DFT results

Task: estimate the r2SCAN+U result for Ni23RuO24 in P-3m1.
Answer: largest atomic moment 1.68 μB, magnetisation 0.05 T and lead of parallel spins over the best other order -103 meV per magnetic atom

Q: What does r2SCAN+U give for Mn₃V₂O₈ (manganese(II) orthovanadate) in P4₃32, #212?
A: The largest atomic moment is 4.13 μB, the magnetisation is 0.00 T and the lead of parallel spins over the best other order is -11 meV per magnetic atom.
In experiments on Mn3V2O8 (Cmce), the ordered moment is 3.9 μB (for Mn, 3.04 K, neutron powder diffraction).

Q: What does r²SCAN give for VCr₄ in I4/m, #87?
A: The largest atomic moment is 2.32 μB, the magnetisation is 0.00 T, the size of the spin polarisation at Fermi level is 0.00 % and the lead of parallel spins over the best other order is -129 meV per magnetic atom.

Q: What does HSE06 give for Cs₂KGdH₆ in Fm-3m, #225 (remark: the magnetic order is undecided)?
A: The largest atomic moment is 6.86 μB, the magnetisation is 0.35 T and the lead of parallel spins over the best other order is 0.0 meV per magnetic atom.

Q: What does r2SCAN+rVV10 give for Li12Ag12Cu10Se3I32 in P2 (remark: the magnetic order is undecided)?
A: The largest atomic moment is 0.12 μB, the magnetisation is 0.01 T, the size of the spin polarisation at Fermi level is 18 % and the lead of parallel spins over the best other order is 2 meV per magnetic atom.

Task: estimate the r2SCAN+U+rVV10 result for CuAl₂Si₄O₁₂ in C2, #5 (remark: the magnetic order is undecided).
Answer: largest atomic moment 0.67 μB, magnetisation 0.06 T and lead of parallel spins over the best other order 0.0 meV per magnetic atom

Task: estimate the r2SCAN+U result for KCu₇W₈O₃₂ in C2, #5 (remark: the magnetic order is undecided).
Answer: largest atomic moment 1.01 μB, magnetisation 0.04 T and lead of parallel spins over the best other order -5 meV per magnetic atom

Task: estimate the r²SCAN result for PbTcO3 in Cmc21.
Answer: largest atomic moment 1.41 μB and magnetisation 0.00 T

Q: What does HSE06 give for TlFe(BO3)2 in R-3?
A: The largest atomic moment is 4.11 μB, the magnetisation is 0.00 T and the lead of parallel spins over the best other order is -10 meV per magnetic atom.

Q: What does r2SCAN+rVV10 give for Ba7CuBi2 in Cmc21 (remark: the magnetic order is undecided)?
A: The largest atomic moment is 0.17 μB, the magnetisation is 0.02 T and the size of the spin polarisation at Fermi level is 27 %.

Q: What does r2SCAN+rVV10 give for GdInBr6 in C2 (remark: the magnetic order is undecided)?
A: The largest atomic moment is 6.97 μB, the magnetisation is 0.31 T and the lead of parallel spins over the best other order is 0.0 meV per magnetic atom.

Task: estimate the r²SCAN result for WCo₂Zn in Fm-3m, #225.
Answer: largest atomic moment 1.13 μB, magnetisation 0.47 T, size of the spin polarisation at Fermi level 95 % and lead of parallel spins over the best other order 98 meV per magnetic atom